Calculated properties

Crystal	Symmetry	Case	Functional	Remark	Highest zone-center phonon frequency [cm⁻¹]	measured
CrPt6Ga	P4/mmm	-	MACE-MPA-0 (machine-learned potential)	without LO-TO splitting	217	-
monoclinic Fe7Ni3	C2/m	-	PBEsol	without LO-TO splitting	326	-
Mg2Hg2ZnSe5	R3m	-	PET-OMat-S (machine-learned potential)	without LO-TO splitting	298	-
TiSnTaSe6	P3m1	-	rVV10	without LO-TO splitting	268	-
tetragonal Hf2MoPb	P4/mmm	-	MACE-MPA-0 (machine-learned potential)	without LO-TO splitting	135	-
hexagonal Ba2NiPdSb2	P-6m2	-	HSE06	without LO-TO splitting	214	-
BeHgZn3Te5	Imm2	-	PBEsol	without LO-TO splitting	447	-
rhombohedral ordered InP0.8As0.2	R-3m	-	MACE-MPA-0 (machine-learned potential)	without LO-TO splitting	237	-
CdHgZn2Te4	Cm	-	Stillinger-Weber (force field)	without LO-TO splitting	266	-
alpha-NbO2	I41/a	-0.5% biaxial strain in the (001) plane	HSE06	without LO-TO splitting	839	-
tetragonal HfNbSnTi	P4mm	-	HISS	without LO-TO splitting	266	-
Zr2WMo	P4mm	-	MACE-MPA-0 (machine-learned potential)	without LO-TO splitting	199	-
orthorhombic Hf3Ir2Nb3	Pmm2	-	HSE06	without LO-TO splitting	289	-
tetragonal CoHfSi2Ta	I-4m2	-	SevenNet-0 (machine-learned potential)	without LO-TO splitting	534	-
trigonal AgB2F8Ni	P-3m1	-	SevenNet-l3i5 (machine-learned potential)	without LO-TO splitting	1059	-
monoclinic C10H9NO2	P2_1	at 1 GPa	PET-OMAD-S+D3(BJ) (machine-learned potential)	without LO-TO splitting	3123	-
hanawaltite (Cl2Hg7O3)	-	+2% equibiaxial strain in (001), other strain components zero	PBEsol	without LO-TO splitting	545	-
La2Al3LuO9	P3m1	-	SevenNet-0 (machine-learned potential)	without LO-TO splitting	683	-
tetragonal LaMnNP	P4/nmm	-	MACE-MPA-0 (machine-learned potential)	without LO-TO splitting	576	-
monoclinic AgCu7	P2/m	-	EAM (force field)	without LO-TO splitting	262	-
orthorhombic AlCoRuW	Pmmm	-	HSEsol	without LO-TO splitting	362	-
gallium(III) antimonide-I	-	biaxial ε∥ = -2.4%, (001) plane	r2SCAN	without LO-TO splitting	234	unstrained GaSb (zinc blende, F-43m): highest zone-centre phonon = 225.6 cm⁻¹ (Raman scattering)
CsPbSiO3F	P-6m2	-	SevenNet-0+D3(BJ) (machine-learned potential)	without LO-TO splitting	1087	-
monoclinic S4SrTl2Zn2	C2/m	-	PBEsol	without LO-TO splitting	297	-